Calculated properties

At the GGA-PBEsol level, TiB (P2_1/m, no. 11) shows a DOS within ~0.4 eV of EF of 0.574 states/eV per atom and a Γ-point frequency of the computational cell's topmost phonon branch of 759.1 1/cm.
According to r²SCAN, ordered Ba0.5Ca0.5IrN (P-4m2, no. 115) has a theoretical electronic band gap of 0.00 eV.
According to OFR2, Cu2HgPbSSe3 (Cm) has a DOS within ~0.2 eV of EF of 0.297 states/eV per atom.
According to GGA-PBEsol, ordered Mg0.4Cd0.6S0.8Se0.2 (Imm2, no. 44) has a theoretical smallest valence-to-conduction band gap at the same k-point of 1.577 eV.
According to HSE, LaNiCu2 (R3m, no. 160) (remark: without LO-TO splitting) has a highest phonon wavenumber at q = 0 (without LO–TO splitting) of 224 1/cm.
According to HISS, β-Ag2CdI4 (I-42m, no. 121) (-1.2% biaxial strain parallel to (100)) has a theoretical smallest valence-to-conduction band gap at the same k-point of 3.375 eV, an elastic strain energy of 0.510 meV atom⁻¹ and a mean in-plane normal stress in the tension-positive convention of -0.174 GPa.
At the HSEsol level, Ti4N3 (Cmmm, no. 65) (ε = -2.25% along [010], all other strain components zero) shows a DOS within ~0.2 eV of EF of 0.361 states/eV per atom, an elastic strain energy of 8.087 meV atom⁻¹ and a σ (uniaxial, tension positive) of -11.44 GPa.
At the rev-vdW-DF2 level, Ba3SrPb2S8 (C2) shows a mh* (harmonic average over directions) of 0.900 m₀.
At the SG4 level, Cs3RbNa2P2 (P3m1) shows a theoretical electronic band gap of 0.38 eV.
According to r²SCAN, scheelite-type ScVO4 (I4_1/a, no. 88) (-1.5% biaxial strain parallel to (001)) has a theoretical smallest valence-to-conduction band gap at the same k-point of 2.811 eV. In experiments on unstrained ScVO4 (I41/amd), the optical gap is 3.49 eV (77 K, lowest band of the luminescence excitation spectrum).
At the GFN1-xTB (tight binding) level, Ga3AlNAs3 (Pm, no. 6) (+0.5% biaxial strain parallel to (001)) shows an elastic strain energy of 0.404 meV atom⁻¹ and a mean in-plane normal stress in the tension-positive convention of 0.624 GPa.
At the PET-MAD-S 1.6 (machine-learned potential) level, Rb2ZnGeSe4 (I-42m, no. 121) shows a cell volume per atom of 28.4 Å³/atom.
According to MACE-MPA-0 (machine-learned potential), BaIr2Pd (R3m, no. 160) (remark: without LO-TO splitting) has a highest phonon wavenumber at q = 0 (without LO–TO splitting) of 126 1/cm.
At the GGA-PBEsol level, RhZn2Al (I-4m2, no. 119) shows an enthalpy of formation of -0.46 eV per atom.
At the DFT-LDA level, Ni3Sb (P6_3/mmc, no. 194) shows a cell volume per atom of 12.2 Å³/atom. In the lab, Ni3Sb (Pmmn) shows a volume of 13.02 Å³/atom (diffraction).
According to PET-OMAD-S (machine-learned potential), TaV3Nb2Ru2 (Fmmm) has a polycrystalline shear wave velocity of 2.788 km/s and a θD from elastic constants of 380.1 K.